Computed values

In the lab, ZrRu (Pm-3m) shows a formation enthalpy of -137 kJ/mol (calorimetry). PBE+D3 predicts that B2 ZrRu (Pm-3m) has an E_form of -0.7 eV atom⁻¹. PBE0 predicts that β-Ti₃Au (Pm-3n) has a spin moment per Ti atom of 0.63 Bohr magnetons. In the lab, Dy2S3 (Pnma) shows a volume of 21.38 Å³/atom (diffraction). r2SCAN0 predicts that Dy2S3 (Pnma) has a V/N of 21 Å3/atom. Measurements on Cs2AgInCl6 (Fm-3m) find a = 10.47 Å (cubic double perovskite (elpasolite), 300 K, powder XRD). vdW-DF2 gives Cs2AgInCl6 double perovskite (Fm-3m) a unit-cell edge length a of 10.816 Å. When Pd3Si (Pnma) is measured, a = 5.735, b = 7.555, c = 5.26 Å (diffraction, on the paper's own axes). AM05 gives Pd3Si (Pnma) a unit-cell edge length a of 5.731 Å, a b-axis length of 7.532 Å and a c-axis lattice parameter of 5.240 Å. As measured, TbFeO3 (Pnma) has an ordered moment of 4.8 μB (orthorhombic perovskite, for Fe, neutron diffraction). r2SCAN+D3 gives orthoferrite TbFeO₃ (remark: 4f moments left out) a spin moment per Fe atom of 3.79 Bohr magnetons. rev-vdW-DF2 predicts that Sr4V2O4(Se2O5)(SeO3)4 (Fdd2) has an E_form of -1.9 eV atom⁻¹. PBE0 gives thallium bismuth ditelluride (R-3m) (geometry: r2SCAN-rVV10) a calculated direct band gap of 1.16 eV. When Y3Fe5O12 (Ia-3d) is measured, the saturation moment per atom is 0.25 μB (garnet, 0 K). r2SCAN+U predicts that yttrium iron garnet (Ia-3d) has a total magnetic moment per atom of 0.2 μB/atom. vdW-DF2 predicts that Ba₂B₁₀O₁₇ (P-1) has a unit-cell edge length a of 6.831 Å, a b-axis length of 10.105 Å, a c-axis lattice parameter of 10.275 Å, an interaxial angle alpha of 76.18 deg, a lattice angle β of 82.65 deg and an angle between the a and b axes of 72.69 deg. As measured, ScCl3 (R-3) has a formation enthalpy of -2.397 eV/atom (298 K). PBEsol gives scandium(III) chloride (R-3) an E_form of -2.2 eV atom⁻¹. RPBE predicts that LiCa₃OsO₆ (R-3c) (remark: in its own antiferromagnetic order) has a total magnetic moment per atom of 0.0 μB/atom. r2SCAN0 predicts that orthorhombic iron diselenide has a total magnetic moment per atom of 0.0 μB/atom. HSE06 gives tetragonal scheelite bismuth orthovanadate a high-frequency relative permittivity of 5.88. As measured, Sr2YbNbO6 (P21/c) has a = 5.79, b = 5.817 Å (295 K, neutron powder diffraction, on the paper's own axes). LDA gives Sr₂YbNbO₆ (P2₁/c) a unit-cell edge length a of 5.689 Å, a b-axis length of 5.769 Å, a c-axis lattice parameter of 9.859 Å and a lattice angle β of 125.06 deg. Experimentally, Cs2NaFeCl6 (Fm-3m) has a = 10.34 Å (295 K, powder X-ray diffraction). PBE0 gives double perovskite cesium sodium iron chloride (Fm-3m) a unit-cell edge length a of 10.438 Å. As measured, Cu3PS4 (Pmn21) has a = 7.282, b = 6.339, c = 6.075 Å (diffraction, on the paper's own axes). vdW-DF2 predicts that enargite-type copper(I) tetrathiophosphate has a unit-cell edge length a of 7.541 Å, a b-axis length of 6.562 Å and a c-axis lattice parameter of 6.287 Å. In the lab, Ba2BiFeS5 (Pnma) shows an ordered moment of 3.78 μB (orthorhombic Pnma, for Fe, neutron powder diffraction). r2SCAN+D3 gives Ba₂BiFeS₅ (Pnma) a spin moment per Fe atom of 3.47 Bohr magnetons. Measurements on ZnAs (Pbca) find a = 5.677, b = 7.28, c = 7.559 Å (X-ray diffraction, on the paper's own axes). r2SCAN predicts that zinc monoarsenide (Pbca) has a unit-cell edge length a of 5.679 Å, a b-axis length of 7.238 Å and a c-axis lattice parameter of 7.564 Å. Experiment gives Na2SO3 (P-3) a = 5.44, c = 6.13 Å (G3_2). MS2 gives sodium sulphite (P-3) a unit-cell edge length a of 5.444 Å and a c-axis lattice parameter of 6.066 Å. In experiments on Fe3Al2Si4 (Cmcm), a = 3.669, b = 12.385, c = 10.147 Å (293 K, diffraction, on the paper's own axes). PBE+D3 gives Fe₃Al₂Si₄ (Cmcm) a unit-cell edge length a of 3.624 Å, a b-axis length of 12.074 Å and a c-axis lattice parameter of 9.957 Å. PBE0 predicts that AuBe5-type ZrNi₅ has a total magnetic moment per atom of 0.3 μB/atom. As measured, La3CuGeSe7 (P63) has a = 10.725, c = 6.133 Å (diffraction). vdW-DF-cx gives La3CuGeSe7 (P63) a unit-cell edge length a of 10.647 Å and a c-axis lattice parameter of 6.103 Å. As measured, Ni3TeO6 (R3) has an ordered moment of 1.93 μB (for Ni, taken as equal on the three Ni sites, at 1.5 K, by neutron diffraction, on a powder). B3LYP predicts that trinickel tellurate (R3) has a spin moment per Ni atom of 1.69 Bohr magnetons. r2SCAN gives LuMnO3 (P63cm) a cohesive energy (E_c) of 6.24 eV atom⁻¹. vdW-DF-cx predicts that strontium dihydroxide (Pnma) has a calculated direct band gap of 4.42 eV. Measurements on NiO (Fm-3m) find a formation enthalpy of -239.7 kJ/mol (298 K, Kubaschewski thermochemical tables). BEEF-vdW gives bunsenite (nickel monoxide) an E_form of -0.7 eV atom⁻¹. As measured, Cs3Cu2I5 (Pnma) has an optical gap of 4.25 eV (as the lowest-energy peak, at 10 K, by photoluminescence excitation spectroscopy, on a single crystal). LAK predicts that Cs₃Cu₂I₅ (Pnma) has a calculated band-gap energy of 2.8 eV. CAM-B3LYP gives caesium arsenide (P6₃cm) (geometry: r2SCAN-rVV10) a calculated direct band gap of 2.92 eV. In the lab, Cs2TeBr6 (Fm-3m) shows an optical gap of 2.2 eV (optical). HSE06, corrected for spin-orbit coupling gives vacancy-ordered double perovskite cesium hexabromotellurate a calculated band-gap energy of 2.7 eV. Experimentally, Mo2N (I41/amd) has a volume of 11.76 Å³/atom (diffraction). r2SCANh predicts that tetragonal dimolybdenum nitride has a V/N of 12 Å3/atom. As measured, ThOSe (P4/nmm) has a = 4.018, c = 7.02 Å (single crystal, 100 K, single-crystal X-ray diffraction). PBEsol gives thorium oxide selenide (P4/nmm) a unit-cell edge length a of 3.996 Å and a c-axis lattice parameter of 6.988 Å.